Computed values

Formula	Space group	System	Theory	Result	measured
tetragonal ordered In2.5Ga0.5S4	I-4	uniaxial [110] strain of +2%, laterally clamped	hybrid DFT (HSE06)	computed E_g 0.00 eV	-
Na5CuO4	C2/m	-	DFT (r2SCAN)	lowest Γ-point phonon frequency excluding acoustic modes (imaginary reported as negative) 126.9 cm-1	-
orthorhombic AlC4HfTi2	Pmmm	at the lattice parameters of HfZr2AlC4	DFT-PBEsol	density of states N(E) averaged over approximately E_F ± 0.2 eV 0.385 states/eV per atom	-
Al2PSb	P3m1	at 2 GPa	PET-MAD-S 1.6 (machine-learned potential)	average volume per atom 24.1 Å³ per atom	-
tetragonal CaCl4Cu2	P-42m	-	DFT (r2SCAN)	average volume per atom 24.9 Å³ per atom	-
K2TiRuO6	Amm2	-	DFT (LDA)	computed E_g 0.00 eV	-
orthorhombic F4LaLu3Se4	Imm2	-	PET-MAD-S 1.6 (machine-learned potential)	heat of formation -3.12 eV atom⁻¹	-
rhombohedral AsF6K	R-3	-	WC	average volume per atom 14.9 Å³ per atom	AsF6K (R-3m): volume 14.11 Å³/atom (diffraction)
monoclinic BiInLi2Te4	P2/m	-	DFT-PBEsol	average volume per atom 27.3 Å³ per atom	-
trigonal Ge2Pt3	P-3m1	-	GAM	heat of formation -0.30 eV atom⁻¹	-
hexagonal Al2InP3	P6322	-2.4% (10-10) biaxial strain	TM	density of states N(E) averaged over approximately E_F ± 0.4 eV 0.256 states/eV per atom; strain energy E_s 10.12 meV atom⁻¹; avg. in-plane stress (+ = tension) -4.200 GPa	-
monoclinic ordered BiPTe2I1.5Br0.5	Cm	-	HSE06+D3(BJ)	K_0 25 GPa	-
baddeleyite-type O2Ti	P21/c	shear strain of +1.5% between the [100] and [010] directions	DD-r²SCANH	computed E_g^dir 4.057 eV	unstrained O2Ti (anatase, I41/amd): smallest direct gap 3.5 eV
monoclinic SbSiTe3	P21/m	-	r²SCAN+rVV10	calculated density 5.989 g cm⁻³; mean nearest-neighbour distance 2.797 Å; a 7.115 Å; cell parameter along the b axis 4.023 Å; length of lattice vector c 10.32 Å; lattice parameter β (conventional cell) 90.17 degrees	-
monoclinic Au2BiIn	Pm	at 4 GPa	DFT (r2SCAN)	density of states N(E) averaged over approximately E_F ± 0.2 eV 0.368 states/eV per atom; mean Fermi velocity ⟨v_F⟩ 10.04 10⁵ m/s	-
ScInS2	P63/mmc	-4.5% biaxial strain in the (0001) plane	r²SCANh	computed E_g 1.07 eV	-